crystal	symmetry	case	observed	method	theoretical band gap [eV]
Pb2HfTiO6	Pmm2	-	-	HSE06	3.51
PtS4Sn	P2/m	-	-	rev-vdW-DF2	0.64
MoSSe	P-6m2	pressurized to 1 GPa	MoSSe (P3m1): optical gap = 1.68 eV (film, 1 layer, photoluminescence)	B3LYP	1.51
Ba3SeTe2	P3m1	P3m1 configuration, 31% heteroatomic pairs	-	HSE06	2.39
AsInO4	P3121	ε_biax = +0.8% in the (0001) plane	-	HSE06@PBE	4.20
Ge7Si5Sn2	Imm2	Imm2 configuration, 48% heteroatomic pairs	-	PBE	0.38
GeMoSi	Pnma	ε_biax = +2.4% in the (001) plane	-	PBEsol	0.00
InBN2	Pmmn	-	-	PBE	0.50
AgLiO6Ta2	R32	under biaxial strain of +3% in the (0001) plane, other dimensions fixed	-	HSE06@PBE	3.95
CuMgNaTe2	P-4m2	-	-	SCAN	1.43
CsF6KW	F-43m	-	-	LDA	0.00
O3SnTi	Pm-3m	fixed SnZrO3 cell	unstrained O3SnTi (R-3): band gap = 1.82 eV (powder, diffuse reflectance)	TPSS	1.33